Simulation summary

When CaB2S4 (Pbcn) is calculated with r2SCAN meta-GGA, the hole mass (along b) is 0.62 m_e, the hole mass (along a) is 0.80 m_e and the hole mass (along c) is 9.9 m_e.
When Pd6AgGa (P4/mmm) is calculated with r2SCAN meta-GGA, the absorption of a small sphere in water (400 to 700 nm) is 20 μm²/μm³ and the absorption of a small sphere in water (700 to 1350 nm) is 4.6 μm²/μm³.
We ran HSE06 hybrid DFT on CaBiFe2O6 (R3) and found that its computed least direct gap is 1.20 eV.
When BaSr2MnO5 (I4/mcm) is calculated with r2SCAN+U, the gap slope with pressure is -4.5 meV/GPa, the computed gap slope with log volume is 0.41 eV, the computed least direct gap slope with log volume is 0.42 eV, the log moment slope with log volume is 0.18 and the hydrostatic bulk modulus is 89.3 GPa.
When LiAc4RhO8 (Cmmm) is calculated with r2SCAN meta-GGA, the mean Bader basin volume (Li) is 4.0 Å³, the mean Bader basin volume (Rh) is 17.4 Å³, the mean Bader basin volume (Ac) is 21.4 Å³ and the mean Bader basin volume (O) is 14.8 Å³.
When Nb5Mo4Al (P4/mmm) is calculated with r2SCAN meta-GGA, the states at the Fermi level is 0.48 per eV per atom.
We ran r2SCAN+U on beta-bismuth iron oxide (Pnma) and found that its shear modulus is 75.9 GPa, its Young's modulus is 200 GPa, its Poisson ratio is 0.32, its density is 8.64 g/cm³, its hydrostatic bulk modulus is 181 GPa and its universal anisotropy index is 0.15. In the lab, BiFeO3 (R3c) shows a bulk modulus of 100 GPa (powder, synchrotron XRD in a diamond anvil cell at room temperature). In the lab, BiFeO3 (rhombohedral R3c) shows a density of 8.33 g/cm³ (powder, X-ray density, XRD Rietveld).
We ran r2SCAN+rVV10 on AuI2 (C2/m) and found that its formation energy is -0.02 eV per atom.
When RbUO3F (P2_1/m) is calculated with r2SCAN meta-GGA, the computed least direct gap is 2.36 eV and the computed band gap with spin-orbit coupling is 1.87 eV.
We ran r2SCAN meta-GGA on Hf5TaN6 (C2/m) and found that its mean Bader basin volume (Hf) is 10.8 Å³, its mean Bader basin volume (Ta) is 12.6 Å³ and its mean Bader basin volume (N) is 11.7 Å³.
We ran r2SCAN meta-GGA on Pd4Au4Sn (I4/mmm) and found that its states at the Fermi level is 0.37 per eV per atom.
When Y6C3Te (P21/m) is calculated with r2SCAN meta-GGA, the mean Bader basin volume (Y) is 19.0 Å³, the mean Bader basin volume (C) is 22.2 Å³ and the mean Bader basin volume (Te) is 41.0 Å³.
When BaLaAgS3 (Cmcm) is calculated with r2SCAN + SOC, the valence spin splitting is 0.00 meV, the valence spin splitting coefficient α is 0.00 eV Å, the conduction spin splitting is 0.00 meV and the conduction spin splitting coefficient α is 0.00 eV Å.
When La4PdTe3 (P2/c) is calculated with HSE06 hybrid DFT, the computed band gap is 0.00 eV.
We ran r2SCAN+U on CeU2O6 (Immm) and found that its plasma frequency is 0.53 eV, its rms Fermi velocity is 0.91 ×10⁵ m/s, its resistivity times mean free path is 173 ×10⁻¹⁶ Ω m², its lowest plasma frequency is 0.45 eV, its highest plasma frequency is 0.64 eV and its resistivity times mean free path along best axis is 131 ×10⁻¹⁶ Ω m².
We ran r2SCAN+rVV10 on Y5Sb4S (I4/m) and found that its bulk modulus is 70 GPa.